DFT results

compound, space group, system, measured, functional, remark, result
Pb₂HfTiO₆, #123, at 2 GPa, -, DFT-PBE, -, change in volume -1.159 %
Pb₃Si₅, #1, on the lattice of Sn3Si5, -, DFT-PBE, -, density of states within about 0.2 eV of the Fermi level 0.455 states/eV per atom
copper silver sulfide (AgCuS), #63, -1.5% biaxial strain in the (001) plane, "AgCuS (Cmcm): a = 4.06, b = 6.66, c = 7.99 Å (diffraction, on the paper's own axes); unstrained AgCuS (stromeyerite, Cmcm): density = 6.26 g/cm³ (from X-ray cell)", DFT-PBE, -, lattice constant a 3.914 Å; lattice constant b 6.735 Å; lattice constant c 8.580 Å; density 5.976 g/cm³; mean distance to the nearest neighbour 2.310 Å; shortest distance from Cu to its first shell of neighbours 2.242 Å
Hg₃NF₃, #221, -, -, PET-MAD-S 1.6 (machine-learned potential), -, shear modulus (Hill average) 20.05 GPa; Young's modulus (Hill average) 56.18 GPa; elastic constant C11 134.1 GPa; elastic constant C12 75.09 GPa; elastic constant C44 15.40 GPa
Sb₄S₃Te₃, #12, -, -, r²SCAN+D3(BJ), -, lattice constant a 20.66 Å; lattice constant b 4.085 Å; lattice constant c 6.939 Å; density 5.495 g/cm³; mean distance to the nearest neighbour 2.755 Å; β of the conventional cell 94.25 °
TaNbO₅, #10, -, -, DFT-r2SCAN, -, hole mass (harmonic mean over directions) 1.727 m_e
GeSi3, P2/m, +1.6% biaxial strain in the (001) plane, "Si0.75Ge0.25 (diamond-type random alloy, Fd-3m): highest zone-centre phonon = 502 cm⁻¹ (film, 300 K, Raman scattering)", GFN1-xTB (tight binding), without LO-TO splitting, highest zone-center phonon frequency 431 cm-1
Ru₂N, #136, -, -, DFT-PBEsol, -, density of states within about 0.2 eV of the Fermi level 0.828 states/eV per atom
elemental bismuth (Bi), #129, -, -, optB88-vdW, doubtful, mean Fermi velocity 12.81 10⁵ m/s
lutetium orthotantalate (LuTaO₄), #119, -, -, DFT (LDA), -, calculated band gap 2.6 eV
Hf₂ZrTiO₈, #3, -2% biaxial strain in the (001) plane, -, PET-MAD-S 1.6 (machine-learned potential), -, "energy relative to the unstrained cell 8.968 meV/atom; mean in-plane stress, positive in tension -5.268 GPa"
Pb₂Si₃C₂Ge₃, #44, -, -, DFT-PBE, -, density of states within about 0.2 eV of the Fermi level 0.279 states/eV per atom
SnGe₇Si₂, #160, +1% biaxial strain in the (0001) plane, -, PET-MAD-S 1.6 (machine-learned potential), -, volume 24 Å³/atom
ReO3-type tungstic oxide, -, -0.5% biaxial strain in the (001) plane, -, DFT-PBE, without LO-TO splitting, highest zone-center phonon frequency 586 cm-1
Pb₃Si₇, #160, -, -, PET-MAD-S 1.6 (machine-learned potential), -, lowest optical phonon at the zone centre (negative if imaginary) 31.89 cm⁻¹
rock salt molybdenum mononitride, -, -, -, optB88-vdW, -, density of states within about 0.2 eV of the Fermi level 0.897 states/eV per atom; mean Fermi velocity 5.755 10⁵ m/s
GaBAsSb, #25, +1.5% uniaxial strain along [100], -, DFT-PBE, -, longest distance from As to its first shell of neighbours 2.450 Å; mean transverse strain -0.272 %
c-boron nitride, -, -, "highest zone-centre phonon = 1056 cm⁻¹ (zinc blende (cubic), Raman scattering)", CHGNet 0.3.0 (machine-learned potential), without LO-TO splitting, highest zone-center phonon frequency 767 cm-1
wurtzite MgTe, P63mc, -, "band gap = 3.49 eV (β, wurtzite, direct)", GW (G₀W₀@PBEsol), -, calculated band gap 3.5 eV
antifluorite dimagnesium stannide, #225, -, volume = 25.73 Å³/atom (diffraction), optB88-vdW, -, volume 26 Å³/atom
MgZn2O3, I-4m2, +1.2% biaxial strain in the (001) plane, "MgZn2O3 (alloy, P63mc): band gap = 3.99 eV (film, optical transmission)", DFT-HSE06, -, calculated smallest direct gap 3.153 eV
Sc₃AlN₄, #166, -, -, PET-OMat-S (machine-learned potential), -, volume 11 Å³/atom
In₅ScN₆, #157, -, -, GFN1-xTB (tight binding), -, elastic constant C44 18.42 GPa
SnGeSb₂Te₅, #160, -, "SnGeSb2Te5 (trigonal, P-3m1): density = 6.46 g/cm³ (X-ray density)", rev-vdW-DF2, -, density 6.187 g/cm³; mean distance to the nearest neighbour 2.994 Å; lattice constant a 4.295 Å; lattice constant c 54.09 Å; mean distance from the Sb site to its 6 nearest neighbours 3.105 Å
AuTe₂I, #51, -1.5% biaxial strain in the (010) plane, unstrained AuTe2I (Pmma): volume = 30.24 Å³/atom (diffraction), PBE+D3(BJ), -, volume 30 Å³/atom
LiH₂OCl, #63, -0.75% biaxial strain in the (100) plane, -, DFT-PBE, doubtful, hole mass (harmonic mean over directions) 1.637 m_e
Bi₂Ti₂V₂O₁₁, #1, -, -, PBE+U, -, lattice constant a 3.855 Å; lattice constant b 7.599 Å; lattice constant c 7.749 Å
LaBiTi₂O₆, #123, -, -, rSCAN, -, net magnetic moment 0.1 μB/atom
WMoS₄, #6, -1% biaxial strain in the (001) plane, "unstrained Mo0.5W0.5S2 (alloy, 2H, P63/mmc): smallest direct gap = 1.94 eV (80 K, reflectance spectroscopy)", HSE06@PBE, -, calculated smallest direct gap 2.035 eV
Li₂TaNbS₆, #148, -1.5% uniaxial strain along [0001], -, DFT-PBEsol, -, "density of states within about 0.2 eV of the Fermi level 0.061 states/eV per atom; energy relative to the unstrained cell 1.326 meV/atom; uniaxial stress, positive in tension -1.426 GPa"
GaAlAs₂, #160, -1.6% biaxial strain in the (0001) plane, -, PBE+D3(BJ), -, calculated smallest direct gap 1.063 eV
Fe₃Co₂Ni, #65, -, -, PET-OMat-S (machine-learned potential), -, volume 11 Å³/atom